Calculated properties

crystal; space group; theory; equilibrium volume at 300 K (r2SCAN + phonons) [Å3/atom]; experiment
Ta₄Mo₃Rh; Pmmm; r2SCAN, at 300 K with vibrations; 16.52; -
CaZrNi₂As₂; P3̄m1; r2SCAN, at 300 K with vibrations; 17.70; -
Bi₂In₄S₉; P2₁/m; r2SCAN+rVV10, at 300 K with vibrations; 23.71; volume 23.40 Å³/atom (diffraction)
Zn2TiO4; P4322; r2SCAN, at 300 K with vibrations; 10.90; volume 10.81 Å³/atom (diffraction)